Calculated properties

formula, symmetry, case, theory, remark, result, measured
tetragonal KO2, I4/mmm, -, optB88-vdW, -, E_form -1.08 eV/atom, "formation enthalpy -284.9 kJ/mol (298.15 K, National Bureau of Standards evaluation of measured thermochemical data)"
Hf₂Au, "I4/mmm, No. 139", -, vdW-DF3-opt2, -, mean atomic volume 20.1 Å3/atom, volume 20.19 Å³/atom (diffraction)
karrooite (MgTi₂O₅), "Cmcm, No. 63", on the r2SCAN structure, r2SCAN with its own U and V, -, computed electronic band gap 4.81 eV, band gap 3.6 eV (298 K)
NaCeP₂Se₆, "P2₁/c, No. 14", -, rev-vdW-DF2, -, local spin moment on Ce 0.99 Bohr magnetons, -
CsIO3, R3m, -, "r2SCAN, corrected for spin-orbit coupling", -, E_form -1.01 eV/atom, CsIO3 (phase not stated): formation enthalpy -525.9 kJ/mol (298 K)
anti-ReO3 Cu₃N, -, -, HSE06, the highest polar mode's, TO(Γ) frequency 660 1/cm, -
cubic CsPbCl3, Pm-3m, -, rVV10, -, E_form -1.70 eV/atom, -
BaZnOS, "Cmcm, No. 63", on the r2SCAN structure, "r2SCAN with independent particles and HSE06's gap, where absorption reaches 1 per μm", "by direct transitions alone, 0.63 eV above the indirect gap", computed opt. band gap 4.04 eV, "optical gap 3.9 eV (give or take 0.3, at an unstated temperature, by diffuse-reflectance spectroscopy)"
Na₂CdGe₂Se₆, "Cc, No. 9", -, PBE0, -, unit-cell parameter a 7.757 Å; unit cell dimension b 13.294 Å; lattice parameter c 12.243 Å; unit-cell angle β 98.79 °, -
tetragonal AgGaS₂, -, -, r2SCAN-L, without LO-TO splitting, top zone-centre optical mode 352 1/cm, highest zone-centre phonon 368 cm⁻¹ (a transverse E mode)
PbVO₃Cl, "Pnma, No. 62", -, HSE06, -, E_form -1.93 eV/atom, -
YbPO4, I41/amd, -, PBE, -, net spin moment 0.17 μ_B/atom, -
hcp Gd, P63/mmc, -, vdW-DF-cx, -, elastic stiffness constant C33 75.6 GPa; elastic stiffness constant C44 20.6 GPa; elastic stiffness constant C66 24.2 GPa, "C33 71.2 GPa (hexagonal, single crystal, 298 K), C44 20.8 GPa (hexagonal, single crystal, 298 K)"
ZnB₁₂O₁₄(OH)₁₀, "P2₁/c, No. 14", -, B3LYP, -, E_form -2.09 eV/atom, -
wurtz-stannite AgCd₂GaS₄, -, -, r2SCAN+D4, -, unit-cell parameter a 8.140 Å; unit cell dimension b 6.896 Å; lattice parameter c 6.605 Å, "a = 8.139, b = 6.939, c = 6.601 Å (on the paper's own axes)"
NdAlGe, I41md, -, MS2, -, longitudinal wave velocity vl 5.19 km s⁻¹; shear wave velocity 3.14 km s⁻¹; Debye temperature θD 369 K, -
LiSrBO₃, "P2₁/c, No. 14", -, HSE06, -, E_form -2.73 eV/atom, -
clinopyroxene LiCrGe₂O₆, "P2₁/c, No. 14", -, r²SCAN, -, E_form -2.06 eV/atom, -
hcp Sc, P63/mmc, -, r2SCAN0, -, elastic stiffness constant C33 151 GPa; elastic stiffness constant C44 42.7 GPa; elastic stiffness constant C66 40.7 GPa, "C33 106.9 GPa (α, hcp, 300 K), C44 27.7 GPa (295 K, measured values compiled by Hearmon), C66 29.8 GPa (hcp, 300 K)"
SrCd₂Sb₂, "P3̄m1, No. 164", -, LDA, -, unit-cell parameter a 4.645 Å; lattice parameter c 7.622 Å, "a = 4.709, c = 7.822 Å (diffraction)"
fluorite-type AuIn₂, -, -, r2SCAN+rVV10, -, energy of cohesion 3.33 eV/atom, -
cubic CdF₂, -, -, BLYP, -, mean atomic volume 14.1 Å3/atom, volume 13.03 Å³/atom (diffraction)
CuMnO₂, "C2/m, No. 12", -, PBE+D3, -, local spin moment on Mn 3.09 Bohr magnetons, "ordered moment 3.03 μB (for Mn, 4 K, neutron powder diffraction)"
rock-salt EuS, -, -, RPBE, -, E_form -2.08 eV/atom, formation enthalpy -443.5 kJ/mol